Relaxed structures from a DFT study of Au on Ti's site in BaTiO3 (P4mm)

They can include metastable forms and reference structures, such as a clean host or a free molecule. Learned potentials proposed many of the starting structures, and made any amorphous part.

A periodic cell (AuBa26O78Ti25, atomic moments summing to 1 μB), relaxed in r2SCAN with forces of up to 0.13 eV/Å left:
130
Lattice="11.9159 3.972 0 0 11.9159 -4.1134 3.972 0 12.3402" pbc="T T T"
Ti 1.989 9.883 -2.165
Ti 5.947 9.938 -2.155
Ti 9.922 9.931 -2.157
Ti 9.949 13.905 -2.16
O 5.956 7.949 -2.004
O 1.984 7.973 -2.014
O 3.971 9.931 -2
O 7.943 9.931 -2.002
O 11.919 9.94 -2.006
O 1.981 11.883 -2.021
O 5.963 11.919 -1.996
O 9.921 11.924 -2.001
O 7.928 13.901 -2.006
O 11.91 13.901 -2.006
O 1.985 1.988 -0.161
Ba 3.956 3.954 -0.029
Ba 7.939 3.968 -0.041
Ba 3.974 7.949 -0.031
Ba 7.934 7.948 -0.034
Ba 11.924 7.93 -0.027
Ba 3.974 11.921 -0.012
Ba 7.942 11.914 -0.017
Ba 11.906 11.917 -0.03
O 5.971 1.986 0.114
O 1.983 5.977 0.104
O 5.954 5.954 0.116
O 9.911 5.956 0.094
O 1.985 9.935 0.12
O 5.953 9.93 0.117
O 9.931 9.925 0.112
O 9.931 13.906 0.11
Ti 1.973 6.002 1.948
Ti 9.876 5.954 1.944
Ti 6.002 1.984 1.958
Ti 5.925 5.951 1.955
Ti 5.954 9.925 1.964
Ti 9.926 9.921 1.952
Ti 1.982 9.953 1.961
Ti 9.923 13.895 1.959
Au 1.984 1.988 2.056
O 4.007 1.987 2.096
O 1.985 4.01 2.09
O 5.967 3.976 2.115
O 9.919 3.969 2.111
O 3.975 5.961 2.109
O 7.96 5.958 2.099
O 11.876 5.957 2.086
O 1.985 7.925 2.105
O 5.961 7.934 2.104
O 9.924 7.941 2.108
O 3.97 9.919 2.107
O 7.945 9.927 2.105
O 11.916 9.932 2.108
O 5.954 11.906 2.111
O 9.932 11.912 2.104
O 7.951 13.898 2.106
O 11.924 13.895 2.102
O 13.898 15.871 2.141
Ba 3.971 3.965 4.104
Ba 7.939 3.97 4.101
Ba 11.913 3.977 4.097
Ba 3.967 7.941 4.091
Ba 7.939 7.941 4.086
Ba 11.909 7.939 4.096
Ba 3.975 11.908 4.096
Ba 7.939 11.914 4.078
Ba 11.911 11.915 4.088
O 5.953 1.984 4.249
O 5.956 5.954 4.221
O 9.932 5.956 4.229
O 5.955 9.909 4.214
O 9.932 9.923 4.226
O 13.898 9.921 4.229
O 9.946 13.896 4.214
O 13.901 13.889 4.227
O 1.978 1.985 4.349
Ti 5.947 1.981 6.109
Ti 5.953 5.96 6.069
Ti 9.925 5.954 6.075
Ti 5.951 9.928 6.061
Ti 9.922 9.93 6.068
Ti 13.895 9.923 6.072
Ti 9.908 13.896 6.06
Ti 13.89 13.9 6.067
O 5.955 3.976 6.221
O 9.936 3.968 6.219
O 3.973 5.956 6.216
O 7.945 5.957 6.218
Ti 13.892 5.963 6.177
O 5.956 7.938 6.211
O 9.929 7.944 6.221
O 3.973 9.928 6.22
O 7.945 9.929 6.217
O 11.915 9.929 6.22
O 5.958 11.893 6.17
O 9.932 11.914 6.219
O 13.902 11.914 6.224
O 11.926 13.903 6.218
O 3.974 1.983 6.257
O 11.901 5.957 6.255
O 13.895 7.955 6.256
Ba 3.976 3.975 8.205
Ba 7.938 3.963 8.189
Ba 11.9 3.961 8.211
Ba 3.964 7.94 8.187
Ba 7.945 7.944 8.188
Ba 11.897 7.955 8.212
Ba 7.928 11.928 8.202
Ba 11.917 11.915 8.193
O 5.964 1.982 8.32
O 5.957 5.978 8.331
O 9.917 5.959 8.344
O 13.878 5.958 8.319
O 5.956 9.918 8.332
O 9.925 9.937 8.345
O 13.897 9.937 8.347
O 13.902 13.905 8.344
Ti 5.943 1.971 10.214
Ti 5.955 5.931 10.171
Ti 9.916 5.957 10.181
Ti 13.89 5.957 10.186
O 3.95 1.987 10.28
O 7.972 1.983 10.287
O 5.957 4.001 10.284
O 9.927 3.976 10.334
O 13.901 3.978 10.33
O 7.938 5.968 10.337
O 11.912 5.96 10.327
O 13.901 7.944 10.333
Ba 3.984 0.011 12.31

A periodic cell (AuBa12O36Ti11, charge +1), relaxed in HSE06 with forces of up to 0.17 eV/Å left:
60
Lattice="-3.972 -7.944 -4.1134 3.972 -7.944 4.1134 -7.944 3.972 4.1134" pbc="T T T"
Ti -6.06 -5.982 -2.187
O -1.973 -11.894 -2.006
O -3.98 -9.949 -2.014
O -5.966 -7.965 -2.005
O -1.988 -7.962 -1.983
O -7.89 -5.958 -2.029
O -3.97 -5.975 -1.981
Au -1.985 -5.97 -1.988
O -1.976 -3.976 -1.988
Ba -4.004 -7.965 -0.036
Ba -7.986 -3.961 -0.031
Ba -3.992 -3.981 -0.036
O -1.991 -13.908 0.126
O -5.974 -9.937 0.11
O -1.991 -9.943 0.139
O -9.928 -5.979 0.148
O -5.976 -5.967 0.143
O -1.986 -5.96 0.08
O -5.956 -1.992 0.122
O -1.975 -1.986 0.116
Ti -6.026 -9.953 1.888
Ti -2.066 -9.989 1.933
Ti -9.942 -6.041 1.937
Ti -6.037 -5.984 1.931
Ti -5.898 -2.02 1.917
Ti -1.947 -2.006 1.907
Ti -2.079 -6.008 2.002
O -5.936 -11.916 2.086
O -1.979 -11.903 2.113
O -7.915 -9.935 2.098
O -3.949 -9.925 2.093
O 0.04 -9.919 2.104
O 2.005 -7.968 2.103
O -5.951 -7.95 2.103
O -1.971 -7.901 2.102
O -7.935 -5.974 2.113
O -3.93 -5.968 2.093
O 0.055 -5.957 2.096
O -5.958 -3.977 2.107
O -1.987 -3.965 2.094
O -7.931 -1.988 2.119
O -4.018 -1.995 2.082
O -5.947 0.027 2.089
Ba -3.996 -3.977 4.048
Ba -3.99 -0.015 4.037
Ba -7.927 -11.888 4.095
Ba -7.94 -7.99 4.104
Ba -4.023 -7.99 4.091
Ba -0.021 -7.952 4.07
Ba -7.971 -3.985 4.073
Ba -0.032 -3.993 4.063
Ba -7.955 -0.013 4.064
O -1.997 -5.959 4.176
O -5.957 -9.945 4.282
O -5.958 -5.952 4.251
O -5.955 -1.988 4.258
Ti -2.087 -5.986 6.014
Ti -6.019 -2 6.048
Ti -6.039 -5.896 6.05
O -3.919 -5.952 6.203

A periodic cell (AuBa12O36Ti11, net moment 1 μB), relaxed in HSE06 with forces of up to 0.16 eV/Å left:
60
Lattice="-3.972 -7.944 -4.1134 3.972 -7.944 4.1134 -7.944 3.972 4.1134" pbc="T T T"
Ti -6.024 -5.969 -2.182
O -1.984 -11.905 -2.009
O -3.968 -9.947 -2.009
O -5.962 -7.953 -1.996
O -1.991 -7.979 -2.028
O -7.905 -5.965 -2.016
O -3.988 -5.975 -2.017
O -1.986 -3.958 -2.018
Ba -7.977 -3.961 -0.052
Ba -3.995 -7.961 -0.027
Ba -3.976 -3.986 -0.032
O -1.991 -13.907 0.128
O -5.964 -9.927 0.117
O -1.967 -9.932 0.123
O -9.933 -5.984 0.12
O -5.958 -5.943 0.13
O -5.946 -2.004 0.121
O -1.988 -5.963 0.249
O -1.981 -2 0.152
Ti -2.034 -9.956 1.931
Ti -9.938 -6.011 1.926
Ti -5.994 -5.973 1.929
Ti -5.925 -2.011 1.921
Ti -6.016 -9.943 1.967
Ti -2.04 -5.995 2.036
Au -9.932 -1.997 2.049
Ti -1.964 -2.007 1.963
O -1.975 -11.912 2.109
O -3.931 -9.933 2.056
O 0.033 -9.926 2.11
O -1.979 -7.953 2.144
O 1.993 -7.962 2.113
O -5.962 -7.923 2.066
O -7.945 -5.968 2.099
O -3.976 -5.966 2.142
O 0.032 -5.964 2.14
O -5.962 -3.968 2.113
O -7.927 -1.989 2.079
O -4.006 -1.995 2.101
O -5.954 0 2.107
O -1.991 -3.959 2.151
O -5.954 -9.944 3.961
Ba -7.942 -7.978 4.078
Ba -4.02 -7.986 4.074
Ba -0.007 -7.961 4.087
Ba -7.975 -3.98 4.071
Ba -3.989 -3.967 4.074
Ba -0.026 -3.974 4.089
Ba -7.969 -0.015 4.075
Ba -3.976 -0.018 4.058
O -1.995 -5.985 4.221
O -5.974 -5.947 4.249
O -5.995 -1.992 4.253
Ti -2.062 -5.98 6.044
Ti -6.018 -5.927 6.045
Ti -6.006 -1.997 6.05
O -3.947 -5.965 6.218
O -1.981 -4.006 6.173
O -3.984 -1.993 6.172
Ba -3.966 -3.956 8.196

A periodic cell (AuBa12O36Ti11, charge -1), relaxed in HSE06 with forces of up to 0.21 eV/Å left:
60
Lattice="-3.972 -7.944 -4.1134 3.972 -7.944 4.1134 -7.944 3.972 4.1134" pbc="T T T"
Ti -5.989 -5.944 -2.175
O -1.984 -11.895 -2.009
O -3.947 -9.936 -2.016
O -1.988 -7.979 -2.037
O -5.95 -7.92 -2.008
O -7.904 -5.954 -2.006
O -3.994 -5.956 -2.009
Au -1.983 -5.959 -2.041
O -1.983 -3.944 -2
Ba -7.97 -3.943 -0.051
Ba -3.97 -11.898 -0.014
Ba -3.972 -7.939 -0.03
Ba -3.946 -3.971 -0.013
Ba -0.035 -3.975 -0.024
O -1.967 -13.884 0.129
O -1.93 -9.917 0.116
O -9.919 -5.968 0.116
O -5.945 -5.903 0.122
O -5.957 -2.009 0.125
O -1.976 -1.995 0.168
O -1.986 -5.99 0.4
Ti -2 -9.923 1.932
Ti -9.911 -5.986 1.93
Ti -5.958 -5.956 1.925
Ti -5.934 -1.997 1.929
Ti -5.975 -9.928 1.982
O -3.925 -9.929 1.991
O -5.963 -7.892 2.004
Ti -1.946 -1.99 2.044
O -1.973 -11.902 2.113
O 0.03 -9.926 2.129
O 1.991 -7.956 2.125
O -7.944 -5.957 2.1
Ti -1.992 -5.967 2.115
O -5.965 -3.958 2.131
O -7.921 -1.982 2.079
O -4.016 -1.989 2.098
O -5.953 -0.008 2.127
O -1.978 -7.994 2.197
O -4.01 -5.961 2.193
O 0.033 -5.963 2.198
O -1.983 -3.961 2.182
O -5.956 -9.93 3.729
Ba -7.933 -11.893 4.086
Ba -7.918 -7.97 4.071
Ba -4.027 -7.986 4.089
Ba 0.024 -7.97 4.116
Ba -7.967 -3.962 4.073
Ba -3.986 -3.95 4.087
O -1.985 -1.959 4.072
Ba -3.957 -0.013 4.06
O -1.998 -6.018 4.26
O -5.98 -5.949 4.275
O -6.026 -1.987 4.253
Ti -2.043 -5.967 6.066
Ti -5.997 -5.929 6.078
O -1.98 -4.024 6.116
Ti -5.971 -1.984 6.054
O -4.023 -1.986 6.114
O -3.951 -5.959 6.241

A periodic cell (AuBa12O36Ti11, charge -2, net moment 1 μB), relaxed in HSE06 with forces of up to 0.14 eV/Å left:
60
Lattice="-3.972 -7.944 -4.1134 3.972 -7.944 4.1134 -7.944 3.972 4.1134" pbc="T T T"
Ti -5.958 -5.903 -2.158
O -1.99 -11.939 -1.981
O -3.961 -9.963 -2.004
O -1.982 -8.107 -2.003
O -5.97 -7.95 -1.989
O -7.96 -5.959 -1.978
O -4.12 -5.95 -1.968
Ba -3.959 -11.876 -0.013
O -5.95 -9.921 0.002
Ba -3.956 -7.925 -0.022
Ba -3.934 -3.954 -0.007
Ba -7.964 -3.926 -0.032
O -1.99 -13.881 0.138
O -1.933 -9.935 0.142
O -9.924 -5.994 0.106
O -5.964 -5.913 0.142
O -5.927 -2.009 0.114
O -1.971 -1.972 0.178
O -2.008 -6.007 0.382
Ti -9.906 -5.971 1.938
Ti -5.94 -1.948 1.937
Ti -5.914 -9.855 1.999
O -3.943 -9.92 2.022
Ti -1.956 -9.891 1.96
O -5.95 -7.928 2.034
Ti -5.935 -5.903 1.951
Ti -1.963 -1.94 2.04
O -2.013 -11.907 2.133
O 1.996 -11.749 2.145
O 0.001 -9.903 2.127
O 1.988 -7.918 2.149
O -7.933 -5.999 2.118
Ti -1.952 -5.92 2.111
O -5.936 -3.996 2.129
Au -9.924 -1.976 2.059
O -7.792 -1.998 2.109
O -3.963 -2.005 2.119
O -5.927 -0.027 2.118
O -1.993 -8.003 2.2
O -4.018 -5.978 2.2
O 0.001 -5.965 2.19
O -1.989 -3.992 2.18
O -5.974 -9.968 3.767
Ba -7.918 -11.878 4.085
Ba -7.906 -7.959 4.079
Ba -4.004 -7.961 4.107
Ba 0.033 -7.947 4.115
Ba -7.95 -3.952 4.078
Ba -3.962 -3.935 4.101
Ba -7.963 0.012 4.09
Ba -3.948 0 4.081
O -1.998 -6.017 4.258
O -5.977 -5.924 4.258
O -5.995 -1.984 4.258
Ti -5.952 -5.93 6.077
Ti -1.984 -5.918 6.079
O -1.969 -4.041 6.135
Ti -5.93 -1.974 6.068
O -4.023 -1.981 6.14
O -3.955 -5.93 6.245

A periodic cell (AuBa12O36Ti11, charge -3), relaxed in HSE06 with forces of up to 0.11 eV/Å left:
60
Lattice="-3.972 -7.944 -4.1134 3.972 -7.944 4.1134 -7.944 3.972 4.1134" pbc="T T T"
Ti -5.981 -5.898 -2.145
O -1.986 -11.974 -1.956
O -6.001 -7.965 -1.978
O -7.997 -5.956 -1.96
O -1.991 -8.218 -1.929
O -4.232 -5.972 -1.887
O -1.979 -3.671 -1.87
Ba -3.969 -11.883 -0.022
O -5.943 -9.927 0.029
Ba -3.943 -7.915 -0.048
Ba -3.929 -3.97 -0.037
Ba -7.968 -3.921 -0.011
O -2.001 -13.881 0.134
O -9.935 -6.005 0.091
O -5.917 -2.004 0.093
O -1.942 -9.977 0.156
O -6.007 -5.926 0.157
O -1.973 -1.924 0.181
O -2.007 -6.001 0.326
Ti -9.915 -5.994 1.94
Au -9.91 -1.909 1.894
Ti -5.914 -1.938 1.935
Ti -5.909 -9.856 1.989
O -3.947 -9.914 2.037
Ti -1.956 -9.896 1.969
Ti -5.94 -5.903 1.962
Ti -1.971 -1.934 2.021
O -2.037 -11.896 2.147
O -0.016 -9.867 2.112
O -5.941 -7.944 2.055
O -7.924 -6.031 2.128
Ti -1.96 -5.926 2.064
O -5.896 -4.022 2.115
O -0.008 -2.057 2.106
O -3.928 -2.022 2.134
O -5.914 -0.018 2.099
O -2.006 -7.99 2.18
O 1.993 -7.882 2.171
O -4.005 -5.999 2.18
O -0.011 -5.969 2.162
O -2 -4.005 2.156
O -7.671 -2.048 2.186
O -5.971 -10 3.783
Ba -7.966 -3.939 4.046
Ba -7.912 -11.868 4.108
Ba -7.906 -7.958 4.088
Ba -3.991 -7.948 4.097
Ba 0.023 -7.929 4.102
Ba -3.951 -3.938 4.093
Ba -7.972 -0.003 4.06
Ba -3.948 -0.001 4.089
O -5.97 -5.917 4.235
O -1.999 -6.01 4.251
O -5.948 -1.981 4.266
Ti -5.947 -5.89 6.074
Ti -1.982 -5.906 6.084
O -1.959 -4.029 6.13
Ti -5.921 -1.974 6.076
O -3.946 -5.894 6.238
O -4.002 -1.981 6.157

A periodic cell (AuBa12O36Ti11, charge +1), relaxed in DD-RSH-CAM with forces of up to 0.18 eV/Å left:
60
Lattice="-3.972 -7.944 -4.1134 3.972 -7.944 4.1134 -7.944 3.972 4.1134" pbc="T T T"
Ti -6.069 -5.985 -2.185
O -1.971 -11.897 -1.998
O -3.982 -9.951 -2.015
O -5.97 -7.958 -2.011
O -1.986 -7.965 -1.975
O -7.892 -5.959 -2.031
O -3.964 -5.972 -1.975
Au -1.982 -5.971 -1.98
O -1.97 -3.976 -1.981
Ba -3.993 -3.982 -0.05
Ba -4.007 -7.96 -0.049
Ba -7.991 -3.96 -0.03
O -1.987 -13.908 0.135
O -5.975 -9.937 0.099
O -1.993 -9.947 0.139
O -5.985 -5.968 0.149
O -1.982 -5.961 0.106
O -5.963 -1.993 0.119
O -1.972 -1.982 0.124
O -9.927 -5.976 0.168
Ti -6.028 -9.954 1.866
Ti -2.071 -9.991 1.924
Ti -9.944 -6.053 1.943
Ti -6.045 -5.988 1.927
Ti -5.895 -2.024 1.907
Ti -1.944 -2.012 1.908
Ti -2.088 -6.011 1.992
O -5.94 -11.905 2.081
O -1.983 -11.901 2.108
O -7.895 -9.937 2.098
O -3.945 -9.925 2.086
O 0.048 -9.916 2.104
O 2.008 -7.965 2.107
O -5.949 -7.95 2.097
O -1.974 -7.899 2.096
O -7.933 -5.978 2.112
O -3.928 -5.966 2.086
O 0.071 -5.96 2.1
O -5.958 -3.976 2.096
O -1.988 -3.956 2.09
O -7.925 -1.988 2.124
O -4.023 -1.993 2.074
O -5.95 0.029 2.082
Ba -4.005 -3.979 4.039
Ba -3.998 -0.018 4.035
Ba -7.924 -11.89 4.102
Ba -7.93 -7.987 4.113
Ba -4.029 -7.988 4.087
Ba -0.028 -7.955 4.065
Ba -7.967 -3.987 4.068
Ba -0.037 -3.999 4.059
Ba -7.952 -0.014 4.06
O -2.001 -5.957 4.195
O -5.954 -9.946 4.311
O -5.956 -5.953 4.263
O -5.949 -1.988 4.264
Ti -2.091 -5.986 6.008
Ti -6.022 -2 6.044
Ti -6.04 -5.884 6.055
O -3.916 -5.949 6.205

A periodic cell (AuBa12O36Ti11, net moment 1 μB), relaxed in DD-RSH-CAM with forces of up to 0.23 eV/Å left:
60
Lattice="-3.972 -7.944 -4.1134 3.972 -7.944 4.1134 -7.944 3.972 4.1134" pbc="T T T"
Ti -6.036 -5.972 -2.183
O -1.981 -11.906 -2.006
O -3.962 -9.947 -2.01
O -5.963 -7.952 -2.001
O -1.986 -7.981 -2.03
O -7.908 -5.965 -2.02
O -3.992 -5.972 -2.022
O -1.98 -3.954 -2.023
Ba -7.98 -3.968 -0.058
Ba -3.989 -7.951 -0.043
Ba -3.969 -3.995 -0.046
O -1.991 -13.907 0.138
O -5.962 -9.922 0.119
O -1.965 -9.93 0.138
O -9.936 -5.988 0.139
O -5.958 -5.943 0.139
O -5.943 -2.009 0.132
O -1.979 -2.002 0.161
O -1.988 -5.963 0.288
Ti -2.038 -9.954 1.931
Ti -6.025 -9.945 1.946
Ti -9.935 -6.022 1.929
Ti -5.994 -5.974 1.924
Ti -5.916 -2.013 1.919
Au -9.941 -1.997 2.036
Ti -1.96 -2.009 1.956
O -1.978 -11.913 2.105
O -3.93 -9.934 2.053
O 0.037 -9.926 2.109
O -1.98 -7.955 2.149
O 1.997 -7.961 2.112
O -5.963 -7.923 2.063
O -7.941 -5.968 2.099
O -3.978 -5.967 2.147
Ti -2.043 -5.995 2.051
O -5.961 -3.967 2.106
O -7.922 -1.99 2.074
O -4.001 -1.993 2.096
O -5.954 -0.002 2.101
O 0.036 -5.965 2.152
O -1.992 -3.952 2.154
O -5.952 -9.943 3.954
Ba -7.942 -7.976 4.081
Ba -4.016 -7.986 4.069
Ba -0.006 -7.963 4.079
Ba -7.976 -3.968 4.065
Ba -3.991 -3.963 4.065
Ba -0.027 -3.973 4.081
Ba -7.972 -0.025 4.07
Ba -3.979 -0.016 4.05
O -1.997 -5.984 4.241
O -5.975 -5.944 4.257
O -5.992 -1.992 4.263
Ti -2.07 -5.982 6.046
Ti -6.023 -5.916 6.041
Ti -6.015 -1.998 6.047
O -3.948 -5.964 6.215
O -1.986 -4.006 6.168
O -3.984 -1.992 6.171
Ba -3.965 -3.959 8.199

A periodic cell (AuBa12O36Ti11, charge -1), relaxed in DD-RSH-CAM with forces of up to 0.20 eV/Å left:
60
Lattice="-3.972 -7.944 -4.1134 3.972 -7.944 4.1134 -7.944 3.972 4.1134" pbc="T T T"
Ti -5.994 -5.946 -2.175
Au -1.985 -5.959 -2.053
O -1.982 -11.896 -2.009
O -3.943 -9.936 -2.012
O -1.985 -7.981 -2.035
O -5.949 -7.919 -2.006
O -7.906 -5.954 -2.008
O -3.995 -5.955 -2.008
O -1.981 -3.94 -1.999
Ba -7.974 -3.938 -0.055
Ba -3.965 -11.9 -0.016
Ba -3.963 -7.931 -0.033
Ba -3.94 -3.974 -0.015
Ba -0.041 -3.979 -0.026
O -1.964 -13.886 0.141
O -1.926 -9.92 0.126
O -9.922 -5.968 0.125
O -5.947 -5.901 0.128
O -5.955 -2.01 0.135
O -1.973 -1.993 0.184
O -1.983 -5.986 0.412
Ti -2.001 -9.924 1.929
Ti -9.913 -5.991 1.927
Ti -5.96 -5.957 1.92
Ti -5.932 -1.998 1.926
Ti -5.977 -9.928 1.976
O -3.921 -9.93 1.988
O -5.965 -7.89 1.998
Ti -1.947 -1.992 2.046
O -1.972 -11.904 2.112
O 0.033 -9.927 2.129
O 1.992 -7.956 2.126
O -7.944 -5.956 2.098
Ti -1.993 -5.968 2.116
O -5.966 -3.958 2.127
O -7.918 -1.981 2.082
O -4.016 -1.988 2.103
O -5.955 -0.007 2.121
O -1.977 -7.994 2.197
O -4.011 -5.961 2.192
O 0.036 -5.964 2.202
O -1.981 -3.961 2.188
O -5.956 -9.93 3.724
Ba -7.931 -11.891 4.088
Ba -7.915 -7.973 4.071
Ba -4.031 -7.992 4.081
Ba 0.025 -7.972 4.114
Ba -7.972 -3.956 4.069
Ba -3.991 -3.953 4.079
O -1.984 -1.958 4.078
Ba -3.961 -0.008 4.054
O -2 -6.018 4.26
O -5.982 -5.948 4.286
O -6.024 -1.987 4.263
Ti -2.045 -5.968 6.057
Ti -5.998 -5.924 6.075
O -1.984 -4.028 6.109
Ti -5.973 -1.984 6.052
O -4.024 -1.986 6.11
O -3.951 -5.959 6.237

A periodic cell (AuBa12O36Ti11, charge -2, net moment 1 μB), relaxed in DD-RSH-CAM with forces of up to 0.22 eV/Å left:
60
Lattice="-3.972 -7.944 -4.1134 3.972 -7.944 4.1134 -7.944 3.972 4.1134" pbc="T T T"
Ti -5.967 -5.906 -2.157
Au -1.981 -5.949 -2.052
O -1.983 -11.941 -1.98
O -3.958 -9.964 -2
O -1.977 -8.121 -2.004
O -5.969 -7.951 -1.986
O -7.964 -5.959 -1.983
O -4.133 -5.948 -1.97
Ba -3.959 -11.88 -0.016
O -5.948 -9.915 0.003
Ba -3.943 -7.915 -0.025
Ba -3.926 -3.962 -0.006
Ba -0.027 -3.969 -0.019
Ba -7.97 -3.932 -0.042
O -1.987 -13.881 0.149
O -9.929 -5.998 0.113
O -5.925 -2.013 0.123
O -1.933 -9.937 0.157
O -5.964 -5.915 0.151
O -1.969 -1.973 0.194
O -2.003 -6 0.39
Ti -9.911 -5.98 1.934
Ti -5.936 -5.906 1.948
Ti -5.932 -1.949 1.934
Ti -5.916 -9.855 1.987
O -3.944 -9.92 2.019
Ti -1.959 -9.891 1.962
O -5.952 -7.931 2.028
Ti -1.963 -1.943 2.044
O -2.01 -11.908 2.131
O 1.998 -11.734 2.142
O 0.003 -9.902 2.128
O 1.995 -7.913 2.148
O -7.933 -5.997 2.117
Ti -1.954 -5.922 2.109
O -5.94 -3.998 2.124
O -7.777 -1.999 2.105
O -3.96 -2.003 2.12
O -5.933 -0.027 2.111
O -1.991 -8.005 2.202
O -4.021 -5.977 2.2
O 0.001 -5.965 2.198
O -1.987 -3.994 2.188
O -5.972 -9.963 3.759
Ba -7.917 -11.881 4.088
Ba -7.907 -7.956 4.08
Ba -4.001 -7.962 4.097
Ba 0.034 -7.946 4.113
Ba -7.959 -3.941 4.08
Ba -3.963 -3.933 4.09
Ba -3.955 0.006 4.069
O -2 -6.013 4.26
O -5.976 -5.92 4.267
O -5.99 -1.984 4.269
Ti -5.956 -5.921 6.075
Ti -1.983 -5.918 6.072
O -1.976 -4.042 6.131
Ti -5.938 -1.973 6.067
O -4.023 -1.978 6.139
O -3.952 -5.931 6.238

A periodic cell (AuBa12O36Ti11, charge -3), relaxed in DD-RSH-CAM:
60
Lattice="-3.972 -7.944 -4.1134 3.972 -7.944 4.1134 -7.944 3.972 4.1134" pbc="T T T"
Ti -5.992 -5.897 -2.144
O -1.983 -11.976 -1.954
O -6.002 -7.967 -1.976
O -7.999 -5.954 -1.963
O -1.985 -8.239 -1.939
O -4.251 -5.964 -1.891
Ba -3.937 -7.911 -0.055
Ba -3.971 -11.883 -0.023
O -5.941 -9.924 0.032
Ba -3.921 -3.973 -0.043
Ba -7.972 -3.923 -0.015
O -2.004 -13.88 0.143
O -9.938 -6.015 0.095
O -5.91 -2.006 0.095
O -1.942 -9.976 0.17
O -6.007 -5.926 0.164
O -1.972 -1.928 0.199
O -2.004 -5.997 0.342
Ti -9.92 -6.008 1.934
Au -9.92 -1.928 1.92
Ti -5.907 -1.937 1.926
Ti -5.909 -9.852 1.988
O -3.948 -9.91 2.035
Ti -1.959 -9.894 1.97
O -5.939 -7.945 2.048
Ti -5.941 -5.903 1.958
Ti -1.972 -1.935 2.029
O -2.04 -11.893 2.145
O -0.014 -9.863 2.11
O -7.921 -6.036 2.125
Ti -1.961 -5.928 2.071
O -5.898 -4.024 2.108
O -0.006 -2.061 2.107
O -3.928 -2.022 2.134
O -5.909 -0.018 2.09
O 1.998 -11.599 2.227
O -2.008 -7.99 2.183
O 1.999 -7.88 2.171
O -4.006 -5.999 2.181
O -0.01 -5.97 2.169
O -2 -4.009 2.165
O -7.654 -2.04 2.173
O -5.964 -9.986 3.775
Ba -7.973 -3.933 4.039
Ba -7.912 -11.87 4.108
Ba -7.906 -7.955 4.09
Ba -3.993 -7.949 4.097
Ba 0.025 -7.93 4.098
Ba -3.95 -3.936 4.089
Ba -7.981 -0.01 4.053
Ba -3.951 -0.001 4.084
O -5.971 -5.908 4.238
O -1.997 -6.006 4.253
O -5.948 -1.983 4.278
Ti -5.951 -5.883 6.066
Ti -1.981 -5.907 6.079
O -1.961 -4.032 6.133
Ti -5.926 -1.974 6.075
O -3.941 -5.892 6.231
O -4.004 -1.979 6.161
